crystal & symmetry & case & theory & remark & result & experiment \\
\hline
1T-palladium disulfide & - & - & rVV10 & without LO-TO splitting & highest zone-center phonon 302 cm⁻¹ & PdS2 (Pbca): highest zone-centre phonon = 482 cm⁻¹ (film, 10 nm, polarized Raman) \\
Ti3PtB4 & Pmmm & on the lattice of V3PtB4 & HSE & - & computed band gap 0.0 eV & - \\
ordered Sn0.2Ge0.8 & R3m & 3 GPa & CHGNet 0.3.0 (machine-learned potential) & doubtful: it relaxed to a cell whose proportions differ from the given one's by over 8% & lowest optical phonon at the zone centre (negative if imaginary) -25.85 cm⁻¹ & - \\
ordered K0.5Rb1.5Se0.5Te0.5 & R3m & - & MACE-MPA-0 (machine-learned potential) & - & volume 48 Å³ per atom & - \\
GaAsS3Se & P1 & - & LDA & - & formation energy -0.3 eV per atom & - \\
SrMg5 intermetallic & P6/mmm & - & rev-vdW-DF2 & - & formation energy 0.0 eV per atom & - \\
Al4GaP4N & P1 & - & r²SCAN & - & mean distance from N to its 4 nearest neighbours 1.963 Å & - \\
IrCd2 & Fm-3m & on the lattice of IrIn2 & HSE & - & density of states within about 0.2 eV of the Fermi level 0.308 states/eV per atom; mean Fermi velocity 8.040 10⁵ m/s & - \\
thortveitite-type Sc2Ge2O7 & C2/m & - & SCAN0 & - & computed smallest direct gap 7.441 eV & - \\
TiRuTe (titanium ruthenium telluride) & F-43m & lattice parameters set to TiFeTe values & HSE & - & computed smallest direct gap 2.518 eV & - \\
Pb4S3Se & Pmmm & - & MS-PBEl & - & formation energy -0.5 eV per atom & - \\
IrNiSi4 (iridium nickel silicide) & R-3m & - & GGA-PBEsol & without LO-TO splitting & highest zone-center phonon 385 cm⁻¹ & - \\
Pd4Pt4Ag intermetallic & I4/mmm & - & BEEF-vdW & - & volume 16 Å³ per atom & - \\
lead monosulfide & R3m & - & HSE & - & computed band gap 2.1 eV & PbS (Fm-3m): band gap = 0.42 eV (300 K) \\
BeCd2Zn5S8 & R3m & - & r²SCAN & - & lowest optical phonon at the zone centre (negative if imaginary) 26.85 cm⁻¹; mean lattice thermal conductivity at 300 K 6.761 W/(m K); lattice thermal conductivity across the c axis at 300 K 7.562 W/(m K); lattice thermal conductivity along the c axis at 300 K 5.159 W/(m K); mean lattice thermal conductivity at 300 K with a single isotope of each element 7.045 W/(m K) & - \\
ordered Sc2P0.5As0.5Bi & P2/m & - & HSE & - & bulk modulus 80 GPa & - \\
Ti4TaAg3Al2 intermetallic & P4mm & - & MACE-MPA-0 (machine-learned potential) & - & formation energy -0.1 eV per atom & - \\
TeSe3 & R-3c & - & HSE12 & - & volume 24 Å³ per atom & - \\
Sr2Cd4AlInSi2 & C2 & - & GGA-PBEsol & - & formation energy -0.3 eV per atom & - \\
boron nitride & P-6m2 & -4.5% uniaxial deformation along [1-100] & HSE06+BSE & - & binding energy of the lowest direct exciton 0.662 eV; energy of the lowest bright exciton 5.176 eV; refractive index at 589 nm with excitons 2.171 & unstrained BN (hexagonal, P63/mmc): exciton binding energy = 130 meV; unstrained BN (phase not stated): refractive index = 2.07 (at 1.22e+06 nm, millimetre-wave) \\
Ta3PtN (tantalum platinum nitride) & Pm-3m & - & r²SCAN & - & formation energy -0.7 eV per atom & - \\
MgLiVO4 (magnesium lithium vanadium oxide) & Cmcm & 2.5 GPa & optB88-vdW & - & computed band gap 3.6 eV & MgLiVO4 (Cmcm) at ambient pressure: band gap = 3.43 eV (powder, UV-Vis diffuse reflectance) \\
ordered MgSn0.5Si0.5N2 & I-42m & 15 GPa & HSE & - & computed smallest direct gap 3.781 eV & - \\
AuBiTe2 (gold bismuth telluride) & R-3m & - & TPSS & - & computed band gap 0.0 eV & - \\